Task: estimate the GGA-PBEsol result for CdMg5Se6 in P3m1.
Answer: static dielectric constant 7.8

Task: estimate the PBE+D3(BJ) result for 2H-tungsten diselenide in P63/mmc, hexagonal (-1% biaxial strain in the (0001) plane).
Answer: static dielectric constant 13.3
Experimentally, unstrained WSe2 (P63/mmc) has a static permittivity of 16 (in the basal plane).

Task: estimate the GGA-PBE result for aluminium chloride in P321, trigonal.
Answer: static dielectric constant 19.6

Q: What does LDA give for SnSi3C4 in P-43m, cubic (-3.6% uniaxial strain along [111], other dimensions held)?
A: The static dielectric constant is 11.3.

Task: estimate the PBE+D3(BJ) result for wurtzite aluminum nitride (+1.6% biaxial strain in the (10-10) plane, other dimensions held).
Answer: static dielectric constant 8.8
As measured, unstrained AlN (P63mc) has a static permittivity of 9.

Task: estimate the GGA-PBE result for Ba2SrO3 in P-3m1, trigonal.
Answer: static dielectric constant 42.3

Task: estimate the GGA-PBEsol result for rutile-type calcium bromide.
Answer: static dielectric constant 7.7

Q: What does GGA-PBEsol give for Al3InN4 in Pm-3m, cubic?
A: The static dielectric constant is 45.0.

Task: estimate the GGA-PBEsol result for TiSi5C6 in P3m1, trigonal (remark: doubtful).
Answer: static dielectric constant 14.0

Q: What does GGA-PBE give for AlB3N4 in R3m?
A: The static dielectric constant is 8.7.

Q: What does GGA-PBEsol give for hexagonal La2O3 in P-3m1 (-3% biaxial strain in the (0001) plane)?
A: The static dielectric constant is 23.3.
In the lab, unstrained La2O3 (P-3m1) shows a static permittivity of 30 (approximate).

Q: What does GGA-PBEsol give for NaCl in Fm-3m (on the lattice of NaBr)?
A: The static dielectric constant is 11.5.
When unstrained NaCl (Fm-3m) is measured, the static permittivity is 5.9.

Task: estimate the GGA-PBEsol result for Si2N2O in Cmc21 (+1% uniaxial strain along [001]).
Answer: static dielectric constant 6.2
As measured, unstrained Si2N2O (Cmc21) has a static permittivity of 4.8 (ceramic, at 10 GHz).

Task: estimate the GGA-PBEsol result for BaAlGeH in P3m1 (remark: doubtful).
Answer: static dielectric constant 20.4

Task: estimate the r²SCAN result for YPaO4 in I41/amd, tetragonal (+4.5% biaxial strain in the (001) plane).
Answer: static dielectric constant 31.5

Q: What does GGA-PBE give for SrCdF4 in P4/mmm?
A: The static dielectric constant is 9.1.